Calculated properties

We ran optB86b-vdW on 2H-Se2W (space group P63/mmc) and found that its length of lattice vector a is 3.300 Å and its cell length c is 13.121 Å. As measured, it has a = 3.282, c = 12.937 Å (2H).

We ran optB86b-vdW on spinel Cr2MgO4 and found that its length of lattice vector a is 8.340 Å. As measured, it has a = 8.32 Å (H1_1 (spinel type), diffraction).

When orthorhombic BaI2 (space group Pnma) is calculated with SCAN, the length of lattice vector a is 8.952 Å, the length of lattice vector b is 5.342 Å and the cell length c is 10.745 Å. Experiment gives it a = 8.922, b = 5.304, c = 10.695 Å (quoted from Brackett et al., on the paper's own axes).

We ran rev-vdW-DF2 on Mg3N4SiSr (space group I41/a) and found that its length of lattice vector a is 11.564 Å and its cell length c is 13.564 Å. As measured, it has a = 11.495, c = 13.512 Å (293 K, diffraction).

When skutterudite CeP12Ru4 is calculated with AM05, the length of lattice vector a is 7.990 Å. Measurements on it find a = 8.042 Å (polycrystal, X-ray diffraction).

We ran PBE on orthorhombic H2Sr and found that its length of lattice vector a is 6.365 Å, its length of lattice vector b is 3.861 Å and its cell length c is 7.297 Å. As measured, H2Sr (Pnma) has a = 6.382, b = 3.874, c = 7.322 Å (powder X-ray diffraction, on the paper's own axes).

When CCs2O3 (space group P21/c) is calculated with rev-vdW-DF2, the length of lattice vector a is 6.096 Å, the length of lattice vector b is 10.129 Å, the cell length c is 8.129 Å and the interaxial angle β is 97.62 deg.

When B3Cd4O10Y (space group Cm) is calculated with r2SCAN0, the length of lattice vector a is 7.881 Å, the length of lattice vector b is 15.655 Å, the cell length c is 3.472 Å and the interaxial angle β is 100.04 deg.

We ran r2SCANh on α-O3SiSr and found that its length of lattice vector a is 12.324 Å, its length of lattice vector b is 7.141 Å, its cell length c is 10.873 Å and its interaxial angle β is 111.60 deg. Measurements on it find a = 12.305, b = 7.129, c = 10.861 Å (single crystal, single-crystal diffraction, on the paper's own axes).

We ran HSE06+D3 on Rh2Si (space group Pnma) and found that its length of lattice vector a is 5.258 Å, its length of lattice vector b is 3.879 Å and its cell length c is 7.319 Å. When it is measured, a = 5.41, b = 3.93, c = 7.38 Å (X-ray diffraction, on the paper's own axes).

When InNaO2 (space group R-3m) is calculated with PBEsol, the length of lattice vector a is 3.242 Å and the cell length c is 16.377 Å. Measurements on it find a = 3.235, c = 16.35 Å (CsCl2I type).

We ran rVV10 on L21 MnNi2Sn and found that its length of lattice vector a is 6.081 Å. Measurements on MnNi2Sn (Fm-3m) find a = 6.059 Å (D0_3).

When MnI2 (space group P-3m1) is calculated with HSE06+D3 (remark: D3 may have made this false), the length of lattice vector a is 4.071 Å and the cell length c is 6.632 Å. Experimentally, MnI2 (P-3m1) has a = 4.146, c = 6.829 Å (CdI2 type, 298 K).

We ran r2SCAN+D3 on type-I clathrate K4Si23 and found that its length of lattice vector a is 10.243 Å. As measured, it has a = 10.275 Å (clathrate I).

When Bi2CdS4 (space group C2/m) is calculated with PBEsol, the length of lattice vector a is 12.986 Å, the length of lattice vector b is 3.959 Å, the cell length c is 14.516 Å and the interaxial angle β is 116.35 deg. When it is measured, a = 13.12, b = 3.986, c = 14.623 Å (single crystal, 296.2 K, single-crystal X-ray diffraction, on the paper's own axes).

We ran r2SCAN+D4 on SrB6 (space group Pm-3m) and found that its length of lattice vector a is 4.177 Å. Experimentally, it has a = 4.2 Å (CaB6 type (D21)).

When GdFe3(BO3)4 (space group R32) is calculated with revPBE, the length of lattice vector a is 9.693 Å and the cell length c is 7.782 Å. In the lab, it shows a = 9.52, c = 7.544 Å (297 K, diffraction).

We ran HSE06+D3 on MgSe4SnSr (space group Fdd2) and found that its length of lattice vector a is 21.409 Å, its length of lattice vector b is 21.537 Å and its cell length c is 13.258 Å. Measurements on it find a = 21.76, b = 21.858, c = 13.406 Å (293 K, diffraction, on the paper's own axes).

We ran rev-vdW-DF2 on AsCuPbS3 (space group Pmn21) and found that its length of lattice vector a is 7.674 Å, its length of lattice vector b is 8.082 Å and its cell length c is 8.754 Å. Experimentally, it has a = 7.634 Å (X-ray back-reflection, on the paper's own axes).

We ran r2SCAN0 on Heusler Rh2MnGe (space group Fm-3m) and found that its length of lattice vector a is 6.017 Å. Measurements on it find a = 6.04 Å (L2_1 Heusler, X-ray powder diffraction).

When cubic Laves phase LaRu2 is calculated with r2SCAN+D4, the length of lattice vector a is 7.660 Å. In experiments on LaRu2 (Fd-3m), a = 7.702 Å (experimental value quoted from Compton and Matthias).

When Cl2Cr (space group Pnnm) is calculated with PBE+D3 (remark: D3 may have made this false), the length of lattice vector a is 5.824 Å, the length of lattice vector b is 6.495 Å and the cell length c is 3.398 Å. Experimentally, it has a = 6.624, b = 5.974, c = 3.488 Å (X-ray powder diffraction, on the paper's own axes).

When AsS4Tl3 fangite is calculated with OFR2, the length of lattice vector a is 8.907 Å, the length of lattice vector b is 10.747 Å and the cell length c is 9.074 Å. Measurements on AsS4Tl3 (Pnma) find a = 8.894, b = 10.855, c = 9.079 Å (diffraction, on the paper's own axes).

When Ga3Sc5 (space group P63/mcm) is calculated with AM05, the length of lattice vector a is 8.026 Å and the cell length c is 5.851 Å. Experimentally, Ga3Sc5 (P63/mcm) has a = 8.067, c = 6.036 Å (Si3Mn5 type).

We ran r2SCAN+rVV10 on CsCl-type AuTm (space group Pm-3m) and found that its length of lattice vector a is 3.502 Å. Experimentally, AuTm (Pm-3m) has a = 3.516 Å (CsCl type, 298 K).

When ClFeO (space group Pmmn) is calculated with vdW-DF3-opt2, the length of lattice vector a is 3.354 Å, the length of lattice vector b is 3.648 Å and the cell length c is 7.783 Å. Experiment gives it a = 3.302, b = 3.78, c = 7.917 Å (diffraction, on the paper's own axes).

We ran AM05 on trigonal Te (space group P3121) and found that its length of lattice vector a is 4.357 Å and its cell length c is 5.940 Å. As measured, Te (P3121) has a = 4.456, c = 5.928 Å (293 K, selected value from a critical compilation).

When GdAl2 (space group Fd-3m) is calculated with BLYP, the length of lattice vector a is 8.016 Å. Experimentally, it has a = 7.9 Å (Cu2Mg type).

We ran revPBE+D3 on C15 Ir2Sc and found that its length of lattice vector a is 7.306 Å. In experiments on Ir2Sc (Fd-3m), a = 7.348 Å (diffraction).

We ran rVV10 on half-Heusler HfPtSn and found that its length of lattice vector a is 6.433 Å. Experiment gives it a = 6.31 Å (diffraction).

When BrFPb (space group P4/nmm) is calculated with PBE+D3, the length of lattice vector a is 4.189 Å and the cell length c is 7.615 Å. Experiment gives it a = 4.18, c = 7.59 Å.

When V5Ge3 (space group I4/mcm) is calculated with SCAN, the length of lattice vector a is 9.520 Å and the cell length c is 4.788 Å. When it is measured, a = 9.55, c = 4.83 Å (W5Si3 type).